Simulation summary

| Formula | Space group | Case | experiment | Functional | Remark | Result |
|---|---|---|---|---|---|---|
| CoHfNiSi2 | No. 119 | (100) surface, slab thickness = 7.4 Å | - | DFT (PBE) | - | work function φ 4.44 eV |
| MoSTe | No. 156 | two-dimensional structure, 1L | - | r2SCAN+rVV10 | doubtful | conduction band minimum below the vacuum level 4.83 eV |
| GaAlN2 | Pmc21 | (010) surface, 16.5 Å film | - | DFT (PBEsol) | doubtful: it includes the strain energy of another functional's geometry | surface energy 1.91 J m⁻² |
| CaPd2Si2 | No. 139 | (100) surface, slab thickness = 6.2 Å | - | DFT (PBEsol) | doubtful | DOS near EF (about ±0.2 eV) 0.587 states/eV per atom |
| Cu6P5Sr2 | No. 139 | - | volume = 16.06 Å³/atom (293 K, diffraction) | PET-OMAD-S (machine-learned potential) | - | average volume per atom 15.3 Å^3/atom |
| ordered Ge0.5Si0.5O2 | No. 65 | neutral missing Ge atom (v_{Ge}), 24-atom supercell | - | vdW-DF-cx | doubtful: the moment doesn't fit the electron count, so bands are partly filled on this k-mesh | net μ_spin per cell 3.16 μB; largest local spin magnetic moment μ_spin 0.589 μB |
| CsCl-type CaTl | No. 221 | - | - | r2SCAN meta-GGA | - | DOS near EF (about ±0.4 eV) 0.457 states/eV per atom |
| As2Ga3P | No. 44 | (010) surface, slab thickness = 5.9 Å | - | r2SCAN meta-GGA | - | conduction band minimum below the vacuum level 4.80 eV |
| SnSi3Ge4 | P3m1 | neutral F interstitial, 32-atom cell, from the pure elements | - | DFT (PBEsol) | - | formation energy -2.65 eV |
| Mn3O8Zn2 | No. 186 | neutral missing O atom (v_{O}) (next to 3 Mn and 1 Zn), 26-atom supercell | - | DFT (PBE) | doubtful: the moment doesn't fit the electron count, so bands are partly filled on this k-mesh | calculated largest energy gap near the Fermi level 0.390 eV; calculated energy gap between occupied and unoccupied states 0.000 eV |
| B2 AlIr | No. 221 | (110) surface, slab thickness = 10.6 Å | - | PET-OMAD-S (machine-learned potential) | - | surface energy 2.07 J m⁻² |
| Ag2HgSiTe4 | No. 121 | (100) surface, slab thickness = 15.7 Å | - | DFT (PBEsol) | - | conduction band minimum below the vacuum level 4.71 eV |
| GaIn2O6Sc | No. 146 | - | - | DFT (PBE) | - | density 5.740 g/cc; average distance from each atom to its closest neighbor 2.067 Å; lattice parameter a 5.390 Å; unit cell dimension c 15.19 Å; mean interatomic distance between indium and its 6 nearest neighbouring atoms 2.227 Å |
| B6TaV2 | No. 166 | - | - | r2SCAN meta-GGA | - | K0 299 GPa |
| corundum-type In2O3 | No. 167 | (0001) surface, slab thickness = 4.9 Å | bulk In2O3 (cubic, Ia-3): band gap = 2.8 eV (direct) | DFT (PBEsol) | - | calculated minimum vertical band gap 1.210 eV |
| FLi | No. 139 | neutral interstitial H atom (H_{i}), 32-atom supercell at +0.5% equibiaxial strain parallel to (001), F-rich growth conditions | - | WC | doubtful: it includes the strain energy of another functional's geometry | formation energy 3.49 eV |